Calculated properties

Compound, Space group, System, Functional, Remark, Result, experimental value
CmPd₂, Fd-3m, -, optPBE-vdW, not the ground state, D(E) averaged from about 0.2 eV below to about 0.2 eV above EF 0.431 states/eV per atom; spin polarization near EF 4.73 %; largest local magnetic moment (spin contribution) 6.734 μB, -
Ge₂Mn₃Sn, P6/mmm, -, LDA (VWN), -, D(E) averaged from about 0.2 eV below to about 0.2 eV above EF 0.567 states/eV per atom; spin polarization near EF -15.21 %; largest local magnetic moment (spin contribution) 1.985 μB, -
Al₂Ni₅, R-3m, -, HSE06, -, D(E) averaged from about 0.2 eV below to about 0.2 eV above EF 0.357 states/eV per atom, -
Ti₃Y, P6₃/mmc, -, AM05, -, D(E) averaged from about 0.2 eV below to about 0.2 eV above EF 1.244 states/eV per atom, -
HfMoP₄Ta₂, Pmm2, -, WC, -, D(E) averaged from about 0.2 eV below to about 0.2 eV above EF 0.237 states/eV per atom, -
body-centered cubic molybdenum, -, "+3% strain along the [001] axis, no transverse cell relaxation", PBEsol, -, D(E) averaged from about 0.2 eV below to about 0.2 eV above EF 0.644 states/eV per atom; mean magnitude of the group velocity on the Fermi surface 7.675 10⁵ m/s; free-carrier plasma energy averaged over all directions 8.486 eV; intraband plasma frequency ωp (E ∥ ab) 8.513 eV; Drude plasma energy ħω_p along the c axis 8.430 eV; orientationally averaged ρλ figure of merit 6.133 10⁻¹⁶ Ω m², "Mo (Im-3m): product of resistivity and mean free path = 7.7 10⁻¹⁶ Ω m² (film, 295 K, by Fuchs' model, Fuchs-Sondheimer fit of resistivity against thickness); unstrained Mo (Im-3m): plasma energy = 7.5 eV, plasma energy = 7.46 eV (Drude fit by eye to infrared optical constants)"
AuMoNb₂, P4/mmm, -, TPSS, -, D(E) averaged from about 0.2 eV below to about 0.2 eV above EF 0.894 states/eV per atom; mean magnitude of the group velocity on the Fermi surface 3.598 10⁵ m/s, -
AgNO3, R-3c, -, vdW-DF2, -, D(E) averaged from about 0.2 eV below to about 0.2 eV above EF 1.068 states/eV per atom, -
LaSSeY, R3m, -, vdW-DF3-opt2, -, D(E) averaged from about 0.2 eV below to about 0.2 eV above EF 0.444 states/eV per atom; mean magnitude of the group velocity on the Fermi surface 4.971 10⁵ m/s, -
AuHfZn₂, F-43m, -, rSCAN, -, D(E) averaged from about 0.2 eV below to about 0.2 eV above EF 0.313 states/eV per atom; mean magnitude of the group velocity on the Fermi surface 7.492 10⁵ m/s, -
CdInLi₂, F-43m, -, BEEF-vdW, -, D(E) averaged from about 0.2 eV below to about 0.2 eV above EF 0.269 states/eV per atom; mean magnitude of the group velocity on the Fermi surface 10.60 10⁵ m/s, -
Pb2SiGe3, Imm2, on the lattice of Sn2SiGe3, r2SCAN, -, D(E) averaged from about 0.2 eV below to about 0.2 eV above EF 0.144 states/eV per atom, -
MoNb₂Zn, P4/mmm, -, rSCAN, -, D(E) averaged from about 0.2 eV below to about 0.2 eV above EF 0.473 states/eV per atom, -
Mo₆Ta₂Ti, P-31m, -, HSE06, -, D(E) averaged from about 0.2 eV below to about 0.2 eV above EF 0.520 states/eV per atom, -
DyCu3Ga2, P6/mmm, -, r2SCAN, -, D(E) averaged from about 0.2 eV below to about 0.2 eV above EF 1.187 states/eV per atom; spin polarization near EF -66.06 %; largest local magnetic moment (spin contribution) 4.688 μB, -
BaLi₂Ni₃, P6/mmm, -, TM, -, D(E) averaged from about 0.2 eV below to about 0.2 eV above EF 0.459 states/eV per atom, -
Ca2AuAg, P4/mmm, -, HISS+SOC, -, D(E) averaged from about 0.2 eV below to about 0.2 eV above EF 0.569 states/eV per atom; mean magnitude of the group velocity on the Fermi surface 6.216 10⁵ m/s, -
CrRu3, Pm-3m, -, PBEsol, -, D(E) averaged from about 0.2 eV below to about 0.2 eV above EF 1.049 states/eV per atom; mean magnitude of the group velocity on the Fermi surface 4.476 10⁵ m/s, -
Mo4N3, I4/mmm, on the lattice of Nb4N3, HISS, -, D(E) averaged from about 0.2 eV below to about 0.2 eV above EF 0.665 states/eV per atom, -
Ru3As2, P-3m1, on the lattice of Ru3P2, HSE06, -, D(E) averaged from about 0.2 eV below to about 0.2 eV above EF 0.330 states/eV per atom, -
C₂In₂TaV₃, P3m1, -, MS2, -, D(E) averaged from about 0.2 eV below to about 0.2 eV above EF 0.643 states/eV per atom, -
L12 Pd₃Pt, -, "(001) biaxial strain, ε = -1%", r2SCAN, -, D(E) averaged from about 0.2 eV below to about 0.2 eV above EF 1.781 states/eV per atom; energy relative to the unstrained structure 1.514 meV/atom; average in-plane stress (σxx + σyy)/2 (tensile > 0) -1.805 GPa, -
Ga2AlNSb2, P3m1, -, optB88-vdW, -, D(E) averaged from about 0.2 eV below to about 0.2 eV above EF 0.233 states/eV per atom, -
HfN₄VZr₂, Pmmm, -, r2SCAN, -, D(E) averaged from about 0.2 eV below to about 0.2 eV above EF 0.269 states/eV per atom; spin polarization near EF -1.53 %; largest local magnetic moment (spin contribution) 2.052 μB, -
CuNNb₃, Pm-3m, in the Nb₃AuN lattice, HSE06, -, D(E) averaged from about 0.2 eV below to about 0.2 eV above EF 0.731 states/eV per atom, -
La₃OP₂, Immm, -, r2SCAN, -, D(E) averaged from about 0.2 eV below to about 0.2 eV above EF 0.281 states/eV per atom, -
HfPdGa, P-6m2, -, HSE06, -, D(E) averaged from about 0.2 eV below to about 0.2 eV above EF 0.537 states/eV per atom, -
AlCuNi₂, I4/mmm, -, rev-vdW-DF2, -, D(E) averaged from about 0.2 eV below to about 0.2 eV above EF 0.322 states/eV per atom; mean magnitude of the group velocity on the Fermi surface 6.873 10⁵ m/s, -
S₄Sn₃Te₂, P3m1, -, rVV10, -, D(E) averaged from about 0.2 eV below to about 0.2 eV above EF 0.386 states/eV per atom, -
Ag₂NiPd₅, P2/m, in the Pd₅PtAg₂ lattice, r2SCAN, -, D(E) averaged from about 0.2 eV below to about 0.2 eV above EF 0.775 states/eV per atom; spin polarization near EF -41.90 %; largest local magnetic moment (spin contribution) 1.288 μB, -
BaPt₂Zn₂, I4/mmm, -, r2SCAN, -, D(E) averaged from about 0.2 eV below to about 0.2 eV above EF 0.338 states/eV per atom, -
CNVW₃, Imm2, "+3% (010) biaxial strain, out-of-plane dimension fixed", PBEsol, -, D(E) averaged from about 0.2 eV below to about 0.2 eV above EF 0.453 states/eV per atom; energy relative to the unstrained structure 48.81 meV/atom; average in-plane stress (σxx + σyy)/2 (tensile > 0) 20.64 GPa, -